MoFe2Pt3 in P4/mmm, (110) surface, 7.6 Å film; PBEsol+DMFT; largest paramagnetic-state d-shell local moment at long times 2.866 μB; largest instantaneous d-shell moment m_inst 2.992 μB
WFr2Br6(111) surface in Fm-3m, #225, 12.3 Å film; r2SCAN; surface energy 0.1 J/m²
MgCaBa3(001) surface in Cmcm, #63, 9.3 Å film; HSE06; work function φ 2.5 eV
Pt2Hf3Sc(010) surface in Pmc21, #26, 8.1 Å film; BLYP; work function φ 3.4 eV
Pt4La4Sr in I4/m, #87; r2SCAN; unit-cell parameter a 9.664 Å; c-axis lattice parameter 5.930 Å; theoretical density 8.537 g cm⁻³; mean distance to the closest neighbouring atom 2.941 Å; shortest interatomic distance 2.915 Å
LuVO4 in C2/c, Se substituting for V, 1 in 4; r2SCAN0; calculated largest gap near EF 3.233 eV; calculated HOMO-LUMO energy gap ΔEHL 3.233 eV; total spin magnetic moment of the cell 1 μB; maximum site-projected spin moment 0.278 μB; vs experiment: undoped LuVO4 (I41/amd): band gap = 3.8 eV (single crystal)
Al3GaN4 in I-42m, #121, neutral aluminum vacancy (site 1 of 2), 40-atom cell, from the pure elements; optB86b-vdW (remark: doubtful: it includes the strain energy of another functional's geometry); energy of formation 9.5 eV
2H-CdI2; PBE0@PBE; calculated smallest valence-to-conduction band gap at the same k-point 4.237 eV; vs experiment: CdI2 (P63mc): smallest direct gap = 3.8 eV (at an unstated temperature, by optical reflectivity, on a single crystal)
rock-salt InAs in Fm-3m, #225, niobium-on-indium substitution, 1 in 16; PBEsol (remark: doubtful); substitution energy E_sub -0.4 eV
MgAgCl3 in P-31m; PET-OMat-S (machine-learned potential); bulk modulus B 15 GPa
ZrIBr2 in Cmcm; LDA; N(E) within ~0.4 eV of EF 0.690 states/eV per atom
Ra2TeH2 in I4/mmm, #139; PET-MAD-S 1.6 (machine-learned potential); ΔEf -1.1 eV per atom
MgTe in R3m, #160, calcium-on-magnesium substitution (site 1 of 3), 1 in 21; PBEsol+D3; calculated largest gap near EF 2.453 eV; calculated HOMO-LUMO energy gap ΔEHL 2.453 eV; vs experiment: undoped MgTe (phase not stated): band gap = 3.49 eV
AgCs2Cl7 in C2/m, #12; PBEsol; calculated HOMO-LUMO energy gap ΔEHL 0.922 eV
W2Se3Te in Pm, sheet, 2 layers; SOGGA; N(E) within ~0.2 eV of EF 0.162 states/eV per atom
Al3PtRu2(101) surface in P4/mmm, #123, 8.6 Å film; r2SCAN+SOC; work function φ 3.9 eV
AuAlS2 in P42/m; r2SCAN+D3(BJ)-ATM; calculated largest gap near EF 3.345 eV; calculated HOMO-LUMO energy gap ΔEHL 3.345 eV
CaP3(100) surface in C2/m, #12, 7.9 Å film; LDA (remark: doubtful: it includes the strain energy of another functional's geometry); surface energy 1.3 J/m²
ZnCaBa(110) surface in P4/mmm, #123, 10.9 Å film; r2SCAN; surface energy 0.4 J/m²
PdRh2Sb in I4/mmm, #139, platinum-on-rhodium substitution, 1 in 16; TM; N(E) within ~0.4 eV of EF 0.919 states/eV per atom
GaCuIrV, (110)-cut slab, about 10 Å thick, with Au for the outermost Cu; PBEsol; N(E) within ~0.2 eV of EF 0.777 states/eV per atom
Pt2ZrS2Se4 in Cm, #8; sX-LDA; calculated band gap 0.8 eV
Nb22TiTa in C2/m, #12; r2SCAN; mean separation ⟨d⟩ between titanium and its 8 closest neighbors 2.872 Å; mean separation ⟨d⟩ between tantalum and its 8 closest neighbors 2.865 Å
MoTi3C3N in R3m, #160, fluorine-on-carbon substitution (site 1 of 3), 1 in 12; LDA (remark: doubtful: it includes the strain energy of another functional's geometry); substitution energy E_sub -2.8 eV